With GGA-PBE, we obtain for cubic diamond (carbon) (ε_biax = -3% in the (001) plane) a hole mass (harmonic mean over directions) of 0.327 m_e, an energy relative to the unstrained cell of 40.01 meV/atom and a mean in-plane stress, positive in tension of -38.50 GPa. In experiments on unstrained C (diamond, Fd-3m), the hole mass is 0.75 m_e (Hall effective mass).
Calculations on 2H-stannic sulfide (uniaxial strain ε = -2.4% along [1-100]) with PBE+D3 yield an energy relative to the unstrained cell of 4.875 meV/atom and a uniaxial stress, positive in tension of -2.799 GPa.
With GGA-PBE, we obtain for Sc3W3Sb2 (space group Amm2) (P = 2 GPa) a volume of 18.9 Å³ per atom.
With GGA-PBE, we obtain for grattarolaite (Fe3PO7) (space group R3m) (-2.4% biaxial strain in the (0001) plane) (remark: not the ground state) a volume of 12.0 Å³ per atom. Measurements on unstrained Fe3PO7 (R3m) find a volume of 11.54 Å³/atom (diffraction).
Calculations on Li2CrO4 (dilithium chromate) (space group Cmcm) with MACE-MPA-0 (machine-learned potential) yield a lowest optical phonon at the zone centre (negative if imaginary) of 85.18 cm⁻¹.
Calculations on hcp Ni (space group P63/mmc) (+0.8% uniaxial strain along [1-100]) with GGA-PBEsol (remark: without LO-TO splitting) yield a top optical phonon of 306 cm⁻¹.
Calculations on GeHf2O6 (space group C2) with MACE-MPA-0+D3(BJ) (machine-learned potential) yield a lowest optical phonon at the zone centre (negative if imaginary) of 93.12 cm⁻¹.
With PBE+D3(BJ), we obtain for CaH2O2 (space group P-3m1) (ε_biax = +0.75% in the (0001) plane) a mean electron mass of 0.48 electron masses.
Calculations on InGa2Sb3 (space group R3) with GGA-PBEsol yield a volume of 30.5 Å³ per atom.
Calculations on Al3SbAs2 (space group P3m1) (-1.5% biaxial strain in the (0001) plane) with B3PW91 yield a theoretical band gap of 1.79 eV.
Calculations on B2 ScRu (space group Pm-3m) with RPBE yield a density of states within about 0.2 eV of the Fermi level of 0.967 states/eV per atom and a mean Fermi velocity of 5.017 10⁵ m/s.
With GGA-PBEsol, we obtain for CaZn2Cu3 (space group Cmmm) a volume of 15.4 Å³ per atom.
Calculations on In2BNAs2 (space group P3m1) (P = 4.5 GPa) with GGA-PBE yield a volume of 19.8 Å³ per atom.
With r²SCAN, we obtain for Na3CrP2O8 (space group C2/c) a net moment of 0.21 μB per atom. As measured, it has a saturation moment per atom of 0.2071 μB (powder, in a saturating field, 1.6 K, pulsed-field magnetisation scaled to SQUID data).
With CHGNet 0.3.0 (machine-learned potential), we obtain for Ga3NAs2 (space group I-4m2) (remark: without LO-TO splitting) a top optical phonon of 288 cm⁻¹.
Calculations on GeSi3O8 (space group C2) (-0.8% biaxial strain in the (001) plane) with GGA-PBEsol yield a longest distance from Ge to its first shell of neighbours of 1.743 Å and a strain normal to the (001) plane of -0.107 %.
Calculations on Ta5W3 (space group Im-3m) with EAM (force field) (remark: without LO-TO splitting) yield a top optical phonon of 194 cm⁻¹.
Calculations on double perovskite Ba2LiOsO6 (biaxially strained by +1.5% in the (111) plane, cell otherwise fixed) with GGA-PBEsol yield a theoretical band gap of 0.00 eV.
Calculations on GeTiO4 (space group P312) (-1% biaxial strain in the (0001) plane) with WC yield a theoretical smallest direct gap of 4.086 eV.
With PET-MAD-S 1.6+D3(BJ) (machine-learned potential), we obtain for Zn2SeTe (space group P-4m2) (uniaxial strain ε = -1% along [110]) an energy relative to the unstrained cell of 0.419 meV/atom and a uniaxial stress, positive in tension of -0.494 GPa.
Calculations on Mn2Ni4CdGa (space group R-3m) with GGA-PBEsol yield an energy of formation of -0.10 eV per atom.
Calculations on CdZrO2Br2 (space group P4mm) with PBE+D3(BJ) yield a theoretical band gap of 1.44 eV.
With MACE-MPA-0 (machine-learned potential), we obtain for SrPbTi2O6 (space group Fm-3m) a lowest optical phonon at the zone centre (negative if imaginary) of -151.4 cm⁻¹.
With r²SCAN, we obtain for Ta5MoN6 (space group Pmm2) an energy of formation of -1.20 eV per atom.